{"compound": "Sr₂ThO₄", "space_group": "Pbam, #55", "system": "compare: mixture", "method": "LDA", "volume in the local-density approximation [Å3/atom]": 16.14, "LDA formation energy [eV per atom]": -3.539}
{"compound": "LiRuIn₂", "space_group": "Fm3̄m, #225", "system": "compare: mixture", "method": "LDA", "volume in the local-density approximation [Å3/atom]": 16.06, "LDA formation energy [eV per atom]": -0.198, "lab value": "volume = 16.69 Å³/atom (diffraction)"}
{"compound": "CaTmNiGe₃", "space_group": "Cmmm, #65", "system": "compare: mixture", "method": "LDA", "remark": "4f levels left out", "volume in the local-density approximation [Å3/atom]": 18.61, "LDA formation energy [eV per atom]": -0.713}
{"compound": "Hf₉Se", "space_group": "P6̄m2, #187", "system": "compare: mixture", "method": "LDA", "volume in the local-density approximation [Å3/atom]": 20.54, "LDA formation energy [eV per atom]": -0.221}